Simulation summary

Within PBE, a free-standing 2D crystal of Ge5SiP6 (biaxially strained in plane by +2.4%) is found to have an average electron effective mass of 0.26 mₑ.
Within PET-OMAD-S (machine-learned potential), Y2ScInN4 (#8) (-2.25% uniaxial deformation along [100], cell otherwise fixed) is found to have a ΔE vs. the undeformed cell of 6.770 meV/atom and an applied uniaxial stress (σ > 0 for tension) of -7.440 GPa.
Measurements on LiO (P63/mmc) find an optical gap of 3.0 eV (powder, 295 K, UV/Vis diffuse reflectance). Within r2SCAN, LiO (lithium peroxide) (#189) is found to have a calculated electronic band gap of 2.5 eV.
Co2NCl (#156) was studied in PET-OMat-S (machine-learned potential), where its C44 equals 31.47 GPa, its ν_VRH equals 0.346, its isotropic aggregate VP equals 4.799 km/s, its shear sound speed (polycrystalline) equals 2.329 km/s and its Debye temperature from elastic constants equals 332.4 K.
Within PBE, GaAlSb2 (#8) is found to have a volume per atom of 30 Å³ per atom.
Within mBJ, Te4Se5 (#1) is found to have a calculated minimum direct energy gap of 0.270 eV.
MnO2 (manganese dioxide) (#102) (uniaxial [110] strain of +1%) was studied in PBE+U, where its magnetization M equals 0.0 μB/atom.
TaNbV2O10 (#6) was studied in HSE06, where its calculated electronic band gap equals 3.1 eV.
rock-salt titanium nitride (uniaxial [001] strain of +1%) was studied in PBEsol (remark: without LO-TO splitting), where its highest Γ-point phonon frequency equals 537 1/cm.
Co2ZrSi2 (#139) was studied in PBE (remark: doubtful: it includes the strain energy of another functional's geometry), where its formation energy equals -0.8 eV atom⁻¹.
Within PET-OMAD-S (machine-learned potential), C15b MgCu4Sn is found to have a volume per atom of 14 Å³ per atom.
Within vdW-DF-C09, Pb2NbSnSe6 (#123) is found to have an electronic density of states near the Fermi level (within about 0.2 eV) of 0.321 states/eV per atom.
Within bond-order (force field), Cd5ZnTe6 (P3m1) (+2.25% biaxial strain in the (11-20) plane) is found to have a volume per atom of 34 Å³ per atom.
Si2ZrO6 (#71) was studied in mBJ (remark: doubtful), where its mh* (harmonic average over directions) equals 2.442 mₑ.
Experimentally, GaN (P63mc) at ambient pressure has a volume of 11.52 Å³/atom (diffraction). Within PBE, zinc-blende gallium nitride (#216) (under an applied pressure of 1.5 GPa) is found to have a volume per atom of 12 Å³ per atom.
TaW2Mo3N6 (P3m1) (+1.5% biaxial strain in the (11-20) plane, other dimensions held) was studied in rSCAN, where its electronic density of states near the Fermi level (within about 0.4 eV) equals 0.678 states/eV per atom.
As measured, unstrained Bi2Se3 (tetradymite, R-3m) has a band gap of 0.27 eV (298 K). Bi2Se3 (bismuth(III) selenide) (#62) (biaxially strained by -2.4% in the (010) plane) was studied in HSE06@PBE, where its calculated minimum direct energy gap equals 1.203 eV.
Within GLLB-SC, PbSnSSe (Amm2) (-3% uniaxial strain along [100], other dimensions held) is found to have an average electron effective mass of 0.22 mₑ.
Within PET-MAD-S 1.6 (machine-learned potential), NaIn3 (#221) is found to have a bulk modulus B of 32 GPa.
1T-hafnium disulfide (#164) (sheared by +1.12% between the [1-100] and [11-20] axes) was studied in LDA, where its lowest Γ-point phonon frequency excluding acoustic modes (imaginary reported as negative) equals 153.2 1/cm.
Within PW91, Zr2IrAuSn2 (#160) (remark: doubtful: it includes the strain energy of another functional's geometry) is found to have a formation energy of -0.7 eV atom⁻¹.
In the lab, Ti2Sn (P63/mmc) at ambient pressure shows a volume of 17.81 Å³/atom (diffraction). Within PBEsol, Ti2Sn (#194) (under an applied pressure of 7.5 GPa) is found to have a volume per atom of 17 Å³ per atom.
Within GFN1-xTB (tight binding), GeSi3C3Sn (#156) (biaxially strained by +1.5% in the (0001) plane) is found to have a ΔE vs. the undeformed cell of 4.247 meV/atom and an average in-plane stress (σxx + σyy)/2 (tensile > 0) of 3.822 GPa.
Within LDA, MoIrSi (F-43m) is found to have an electronic density of states near the Fermi level (within about 0.2 eV) of 0.701 states/eV per atom and a ⟨vF⟩ of 3.994 10⁵ m/s.
In the lab, unstrained Sr2CuWO6 (I4/m) shows an ordered moment of 0.57 μB (for Cu, 3 K, high-flux neutron powder diffraction). Within PBE, Sr2CuWO6 (I4/m) (+3% uniaxial strain along [100], other dimensions held) is found to have a highest spin magnetic moment among all atomic sites of 0.604 μB, a ΔE vs. the undeformed cell of 7.079 meV/atom and an applied uniaxial stress (σ > 0 for tension) of 6.048 GPa.
A sheet of GeBi2Te4 was studied in HSE06@PBE, where its E_vac − E_VBM equals 5.3 eV.
MoN (F-43m) was studied in PBE+D3(BJ), where its electronic density of states near the Fermi level (within about 0.2 eV) equals 1.024 states/eV per atom, its ⟨vF⟩ equals 3.927 10⁵ m/s and its energy difference ΔE with respect to the P63mc phase equals 431.1 meV/atom.
Within PBE, In5Al3N4P4 (#156) (biaxially strained by +1% in the (0001) plane) is found to have a strain component in the direction normal to (0001) of -0.626 %.
Within PBEsol, Ga3AlAs3Sb (#8) (sheared by +1.8% between the [010] and [100] axes) is found to have an average distance from each atom to its closest neighbor of 2.470 Å, a shortest As–X distance (X in the first shell) of 2.433 Å and a longest As bond length in the first coordination shell of 2.497 Å.
MgCd2ZnO4 (#156) was studied in PBEsol, where its mh* (harmonic average over directions) equals 0.276 mₑ.
Within PBE, Sc2InAlO6 (#187) (under an applied pressure of 16 GPa) (remark: doubtful) is found to have a mh* (harmonic average over directions) of 1.164 mₑ.
TaNbC (#156) was studied in rSCAN, where its electronic density of states near the Fermi level (within about 0.2 eV) equals 0.242 states/eV per atom and its ⟨vF⟩ equals 3.645 10⁵ m/s.